First-principles data

- Ge2SnSiO8 (Pm): PBE computed electronic band gap 1.8 eV
- Ba2CdB6O12 (R-3), in the unit cell of Ba2MgB6O12: HSE06@PBE computed electronic band gap 6.3 eV [experiment: unstrained Ba2CdB6O12 (R-3): band gap = 4.59 eV (powder, UV-vis-NIR diffuse reflectance)]